Computed values

formula; space group; system; method; result; measured
BeCd2O3; Imm2; -; HSE06; V/N 12.4 Å^3/atom; -
ilmenite-type lithium metaniobate; -; (11-20) plane strained biaxially by +2%; HSE06; V/N 11.5 Å^3/atom; unstrained LiNbO3 (R-3): volume 11.26 Å³/atom (diffraction)
PdNi3Si4; Amm2; (100) plane strained biaxially by -1%; PBEsol; "electron-phonon coupling parameter 0.245; average distance an electron travels between collisions at 300 K 13.09 nm"; -
Ga4Al4TeSe7; P3m1; +2% uniaxial strain along [11-20]; PET-MAD-S 1.6+D3(BJ) (machine-learned potential); V/N 25.5 Å^3/atom; -
titanium(III) nitride (TiN); -; (111) plane strained biaxially by +2.4%; r2SCAN; "phonon-limited basal-plane resistivity at 300 K 20.77 μΩ·cm; 300 K lattice-scattering resistivity along c 19.18 μΩ·cm; electron-phonon coupling parameter 0.840; average distance an electron travels between collisions at 300 K 3.186 nm"; "unstrained TiN (Fm-3m): resistivity 25 μΩ cm (bulk); unstrained TiN (fcc, Fm-3m): resistivity 21.7 μΩ cm (293 K)"
MgZnCd2Te4; Pm; -; HSEsol; CBM effective mass 0.12 m0; -
RhNiMg2; P4/mmm; -; MACE-MPA-0 (machine-learned potential); V/N 14.8 Å^3/atom; -
MnIn12; Im-3; -; PBEsol; "density of states within about 0.4 eV of the Fermi energy 0.500 states/eV per atom; spin polarization P close to the Fermi level -15.74 %; maximum site-projected spin moment 3.678 Bohr magnetons"; -